First-principles data

We ran PET-OMat-S (machine-learned potential) on CdMgGe$_{2}$P$_{4}$ (I$\bar{4}$) ((001) biaxial strain, ε = -1.2%) and found that its mean atomic volume is 22.6 Å3/atom. We ran PBE on MnLi$_{2}$SiO$_{4}$ (Fmm2) ((100) biaxial strain, ε = -1%) and found that its magnetic moment is 0.00 μB per atom. When Ti$_{2}$SnMnO$_{6}$ (R3) is calculated with PET-OMat-S (machine-learned potential) (remark: without LO-TO splitting), the ω$_{max}$(Γ) is 757 cm⁻¹. In the lab, unstrained AlAs (F-43m) shows a volume of 22.67 Å³/atom (diffraction). We ran PBEsol on zinc-blende AlAs (F-43m) (-1.5% biaxial strain in the (001) plane) and found that its mean atomic volume is 22.6 Å3/atom. When AlGaAsSb (P3m1) (P = 1.5 GPa) is calculated with HSE06@PBE, the calculated direct band gap is 0.944 eV. When GaLiSSe (P3m1) is calculated with PBE+D3(BJ), the mean atomic volume is 20.2 Å3/atom. When Ru$_{2}$SrBaO$_{6}$ (P4/mmm) is calculated with PBE, the a-axis lattice constant is 4.010 Å, the length of lattice vector c is 8.012 Å, the calculated density is 6.741 g/cm³, the nearest-neighbor distance averaged over all atoms is 2.160 Å, the minimum distance from O to its nearest neighbors is 1.978 Å and the longest O–neighbour distance in the first coordination sphere is 2.028 Å. We ran PBEsol on PbGeSeTe (R3m) and found that its mean atomic volume is 27.3 Å3/atom.